Within rVV10, GeSc3SbS7 (space group P3m1) is found to have a hole mass (harmonic mean over directions) of 1.700 m_e. Within DFT-PBEsol, L10 AuCu (space group P4/mmm) is found to have a bulk modulus of 171 GPa. Experimentally, AuCu (alloy, Fm-3m) has a bulk modulus of 163 GPa ((C11+2C12)/3 from measured elastic constants). Within revPBE+D3(BJ), GaPSe4 (space group I-4) (remark: doubtful: it relaxed to a cell whose proportions differ from the given one's by over 8%) is found to have a volume of 24.3 Å³/atom. Within DFT-PBE, CoPdSi2 (space group P2_1/m) is found to have a mean distance from the Co site to its 10 nearest neighbours of 2.533 Å. Within PET-OMat-S (machine-learned potential), MoTa2 (space group P-3m1) (in the unit cell of NbTa2) (remark: without LO-TO splitting) is found to have a top optical phonon of 170 cm-1. SiPBr (space group Ima2) was studied in DFT (LDA) (remark: doubtful), where its hole mass (harmonic mean over directions) equals 0.976 m_e. TaNbP2 (space group Pmm2) was studied in r²SCAN+rVV10 (remark: doubtful), where its mean Fermi velocity equals 3.692 10⁵ m/s. Within DFT-PBEsol, cubic double perovskite Ba2FeMoO6 (+1.5% strain applied along the [111] axis) is found to have a volume of 13.1 Å³/atom. As measured, unstrained Ba2FeMoO6 (Fm-3m) has a volume of 13.13 Å³/atom (diffraction). Within DFT-PBEsol, AlSbFe2O6 (space group R3) is found to have an energy of formation of -1.66 eV/atom. Ba2TiNbO6 (space group P-3m1) was studied in DFT-PBEsol, where its calculated band gap equals 0.00 eV. Within GW (G0W0 from LDA), HfGeO4 (space group P-4m2) is found to have a calculated band gap of 2.51 eV. HfNbSiGeO8 (space group Cm) was studied in MACE-MPA-0 (machine-learned potential), where its lowest optical phonon at the zone centre (negative if imaginary) equals -203.7 cm⁻¹. Within DFT-PBE, NbSiC2 (space group P3m1) is found to have a density of states within about 0.2 eV of the Fermi level of 0.245 states/eV per atom. Within DFT-PBEsol, NbN (space group I4_1md) (remark: doubtful: the gap is so narrow that the bands may be inverted) is found to have a mean electron mass of 0.46 m_e. Ca3PbSe (space group Pm-3m) (external pressure of 1 GPa) was studied in RPBE+D3, where its volume equals 32.8 Å³/atom. Within MACE-MPA-0+D3(BJ) (machine-learned potential), Cu2CdSnO4 (space group C2/m) (+2% biaxial strain parallel to (001)) is found to have a volume of 14.6 Å³/atom.